With GGA-PBEsol, we obtain for AlB2-type tantalum diboride in P6/mmm (+1.8% shear strain between [1-100] and [0001]) a lowest optical phonon at the zone centre (negative if imaginary) of 407.3 cm⁻¹, an electron-phonon coupling constant λ of 0.866 and an electrons' mean free path at 300 K of 6.586 nm.
With GGA-PBE, we obtain for MoWC2 in Pmm2 (1 + 1 superlattice) a density of states within about 0.4 eV of the Fermi level of 0.189 states/eV per atom, a Drude plasma energy (mean over directions) of 3.760 eV and a resistivity times mean free path, ρλ (mean over directions) of 19.76 10⁻¹⁶ Ω m².
Calculations on body-centered cubic metallic lithium (started as bcc) with GGA-PBE yield a volume of 20.4 Å³/atom. As measured, Li (Im-3m) has a volume of 21.05 Å³/atom (20 K, diffraction).
With PW91, we obtain for Hg2S in Pn-3m (remark: doubtful) a density of states within about 0.2 eV of the Fermi level of 0.696 states/eV per atom.
Calculations on hexagonal ordered Cd0.5Zn0.5S in P63mc with PET-OMat-S (machine-learned potential) yield a mean lattice thermal conductivity at 300 K of 8.998 W/(m K), a lattice thermal conductivity across the c axis at 300 K of 8.812 W/(m K), a lattice thermal conductivity along the c axis at 300 K of 9.369 W/(m K) and a mean lattice thermal conductivity at 300 K with a single isotope of each element of 9.399 W/(m K).
Calculations on trigonal Hf2N2S in P-3m1 (at 6 GPa) with HSE06@PBE yield a calculated smallest direct gap of 3.036 eV.
Calculations on B1 hafnium(III) nitride with r2SCAN meta-GGA yield an electron-phonon coupling constant λ of 0.969 and an electrons' mean free path at 300 K of 4.323 nm.
With GGA-PBEsol, we obtain for tetragonal LaCo2B2 in I4/mmm a resistivity from phonons at 300 K (in the basal plane) of 25.05 μΩ cm, a resistivity from phonons at 300 K (along c) of 15.64 μΩ cm, an electron-phonon coupling constant λ of 0.325 and an electrons' mean free path at 300 K of 7.276 nm. As measured, LaCo2B2 (I4/mmm) has a resistivity of 70 μΩ cm (polycrystal, 300 K, DC four-probe).
With MACE-MPA-0 (machine-learned potential), we obtain for C11b Ti2Pd (-0.75% biaxial strain in the (001) plane) a volume of 15.9 Å³/atom. When unstrained Ti2Pd (I4/mmm) is measured, the volume is 16.00 Å³/atom (diffraction).
Calculations on tetragonal NbMoGe4 in P4/mmm with PET-OMat-S (machine-learned potential) yield a lowest optical phonon at the zone centre (negative if imaginary) of 119.9 cm⁻¹.
With PBEsol on HSE06 bands+SOC, we obtain for alpha-aluminium hydride (-1% biaxial strain in the (10-10) plane) an electron mobility at 300 K (mean over directions) of 612.6 cm²/(V s), an electron mobility at 300 K (in the strained plane, on average) of 703.8 cm²/(V s), an electron mobility at 300 K (normal to the strained plane) of 430.3 cm²/(V s), a hole mobility at 300 K (mean over directions) of 19.48 cm²/(V s), a hole mobility at 300 K (in the strained plane, on average) of 23.56 cm²/(V s) and a hole mobility at 300 K (normal to the strained plane) of 11.34 cm²/(V s).
With PBEsol+SOC, we obtain for rutile SnO2 in P42/mnm a mean electron mass of 0.18 m_e. Measurements on SnO2 (P42/mnm) find an electron mass of 0.3 m_e (density-of-states).